DFT results

LaO2 in C2/m was studied in r2SCAN (remark: without LO-TO splitting), where its highest Γ-point phonon frequency equals 869 cm-1.

Within LDA+SOC, Li2TlPO4 in I-42m (-0.5% uniaxial strain along [100]) (remark: without LO-TO splitting) is found to have a highest Γ-point phonon frequency of 984 cm-1.

Cd5OSe4 in I-4m2 was studied in MACE-MPA-0+D3(BJ) (machine-learned potential) (remark: without LO-TO splitting), where its highest Γ-point phonon frequency equals 321 cm-1.

AgCuGa2O4 in P-6m2 (under biaxial strain of -1.2% in the (0001) plane) was studied in PBEsol (remark: without LO-TO splitting), where its highest Γ-point phonon frequency equals 730 cm-1.

Within SevenNet-0 (machine-learned potential), NbCoCu4 in F-43m (remark: without LO-TO splitting) is found to have a highest Γ-point phonon frequency of 369 cm-1.

In2SnPb in I-4m2 (uniaxial [010] strain of +1%) was studied in PET-OMAD-S (machine-learned potential) (remark: doubtful: it relaxed to a cell whose proportions differ from the given one's by over 8%; without LO-TO splitting), where its highest Γ-point phonon frequency equals 94 cm-1.

Mn2AlSi in I4mm was studied in HSE06 (remark: without LO-TO splitting), where its highest Γ-point phonon frequency equals 519 cm-1.

CdHfO3 in R-3 was studied in PBEsol (remark: without LO-TO splitting), where its highest Γ-point phonon frequency equals 640 cm-1.

Cs3O4F in I4/mmm (on the lattice of Rb3O4F) was studied in HSE06 (remark: without LO-TO splitting), where its highest Γ-point phonon frequency equals 1286 cm-1.

NaPd2H in Fd-3m was studied in MACE-MPA-0 (machine-learned potential) (remark: without LO-TO splitting), where its highest Γ-point phonon frequency equals 1235 cm-1.

Within LDA, AgInC4N4 in P-43m (remark: without LO-TO splitting) is found to have a highest Γ-point phonon frequency of 2258 cm-1.

Within r2SCAN, Zr2FeRh in P4/mmm (remark: without LO-TO splitting) is found to have a highest Γ-point phonon frequency of 241 cm-1.

FePt2Ni in P4/mmm (+1% equibiaxial strain in (001), other strain components zero) was studied in HSE03 (remark: without LO-TO splitting), where its highest Γ-point phonon frequency equals 222 cm-1.

SrPt4O8 in R-3m (keeping the SrNi4O8 lattice) was studied in r2SCAN (remark: without LO-TO splitting), where its highest Γ-point phonon frequency equals 607 cm-1.

Within PBEsol, n = 3 Ruddlesden–Popper Sr4Ti3O10 (under biaxial strain of +1% in the (001) plane) (remark: without LO-TO splitting) is found to have a highest Γ-point phonon frequency of 742 cm-1.

rocksalt cadmium oxide (under biaxial strain of +0.8% in the (001) plane) was studied in HSE06 (remark: without LO-TO splitting), where its highest Γ-point phonon frequency equals 273 cm-1. Experimentally, unstrained CdO (rocksalt, Fm-3m) has a highest zone-centre phonon of 262 cm⁻¹ (infrared measurements).

TaZn2Si in P4/mmm was studied in HSE06 (remark: without LO-TO splitting), where its highest Γ-point phonon frequency equals 288 cm-1.

ordered BePbP1.5Sb0.5 in C2 was studied in PET-OMat-S (machine-learned potential) (remark: without LO-TO splitting), where its highest Γ-point phonon frequency equals 551 cm-1.

Within r2SCAN+D4, ordered In0.25Ga0.75Te0.5Se0.5 in R3m (remark: without LO-TO splitting) is found to have a highest Γ-point phonon frequency of 290 cm-1.

Within HSE06, cadmium selenide in P42/mnm ([110]–[001] shear strain: +1.2%) (remark: without LO-TO splitting) is found to have a highest Γ-point phonon frequency of 190 cm-1.

Within r2SCAN, L12 titanium trialuminide in Pm-3m ([110]–[001] shear strain: +1.5%) (remark: without LO-TO splitting) is found to have a highest Γ-point phonon frequency of 363 cm-1.

Within MACE-MPA-0 (machine-learned potential), RbAgH2Br4 in I222 (remark: without LO-TO splitting) is found to have a highest Γ-point phonon frequency of 723 cm-1.

Within PBEsol, Rh2In2Sn in P-3m1 (under biaxial strain of -3% in the (0001) plane) (remark: without LO-TO splitting) is found to have a highest Γ-point phonon frequency of 228 cm-1.

Within PET-MAD-S 1.6 (machine-learned potential), RuPt in Pm-3m (keeping the RuAl lattice) (remark: without LO-TO splitting) is found to have a highest Γ-point phonon frequency of 216 cm-1.